Simulation summary

crystal  space group  system  experimental value  theory  remark  result
BeCdGeP4Sn  I-4, #82  same cell size and shape as BeCdSnSiP4  -  DFT-HSE06  -  computed band gap 1.5 eV
AgGaS2  R3m, #160  -  -  HSEsol  -  electron effective mass m* 0.31 mₑ
NTi6Y2  P-3m1, #164  under an applied pressure of 4.5 GPa  -  DFT-r2SCAN  -  relative volume variation -4.926 %
MnSe4Ta2  C2/m, #12  120° magnetic spiral  -  DFT-PBEsol  -  total magnetic moment per atom 0.0 Bohr magnetons per atom
Co4Ru  I4/m, #87  -  -  DFT-PBEsol  -  volume per atom 11 Å³ per atom
HfTiNbGa  P4mm  -  -  DFT-HSE06  -  volume per atom 18 Å³ per atom
CdZrO3  Pnma  -  -  MACE-MPA-0 (machine-learned potential)  -  volume per atom 13 Å³ per atom
Ni2FeAl  Fm-3m  -  -  DFT-PBEsol  -  computed band gap 0.0 eV
vacancy-ordered double perovskite Rb2SeBr6  Fm-3m  +2.4% uniaxial strain along [111], other dimensions held  -  DFT (LDA)  doubtful  electron effective mass m* 0.45 mₑ
RbSe2Yb  P63/mmc, #194  -  -  DFT-r2SCAN  4f levels left out  computed minimum direct energy gap 3.256 eV
AsU  Pm-3m, #221  -  bulk modulus = 121.6 GPa (8-coordinate, high-pressure phase)  DFT-r2SCAN  doubtful  compression modulus 104 GPa
AlC3Ge2NSi  Pm, #6  -  -  PET-MAD-S 1.6+D3(BJ) (machine-learned potential)  -  volume per atom 11 Å³ per atom
C2H3AgClN  P21/m, #11  under an applied pressure of 1.5 GPa  -  HSE06+D3  -  computed minimum direct energy gap 4.455 eV
Au2Al2SeTe3  C2  -  -  SevenNet-0 (machine-learned potential)  -  E_form -0.4 eV atom⁻¹
Pd5Mg  P-62m  -  -  DFT-r2SCAN  -  compression modulus 155 GPa
ScBiO4  Cmmm  -  -  DFT-r2SCAN  -  volume per atom 13 Å³ per atom
FeHf2Re3  R-3m, #166  -  -  DFT-r2SCAN  -  volume per atom 16 Å³ per atom
Ca3N2  P-3m1, #164  -  Ca3N2 (Ia-3): formation enthalpy = -439 kJ/mol (by oxide melt drop solution calorimetry)  RPA@r²SCAN  -  E_form -0.7 eV atom⁻¹
B2CoFe2  Immm, #71  under an applied pressure of 10 GPa  -  DFT-PBEsol  -  total magnetic moment per atom 0.7 Bohr magnetons per atom
BiO4P  Cmcm, #63  -  BiO4P (monoclinic, P21/c): formation enthalpy = -1173 kJ/mol  DFT (LDA)  doubtful: it includes the strain energy of another functional's geometry  E_form -2.1 eV atom⁻¹
As3B3In2Sb2  Imm2, #44  -  -  PET-OMat-S (machine-learned potential)  without LO-TO splitting  highest phonon wavenumber at q = 0 (without LO–TO splitting) 596 cm⁻¹
CGe8Pb  R3m, #160  -  -  MACE-MPA-0 (machine-learned potential)  without LO-TO splitting  highest phonon wavenumber at q = 0 (without LO–TO splitting) 463 cm⁻¹
C6H2Cl2O4  P21/c, #14  under an applied pressure of 6 GPa  -  DSH  -  computed band gap 2.5 eV
La3PbRu  Pm-3m, #221  -  -  DFT-r2SCAN  -  νH 0.287; longitudinal sound velocity vl (polycrystalline) 3.485 km s⁻¹; vt (polycrystal) 1.905 km s⁻¹; θD from elastic constants 198.3 K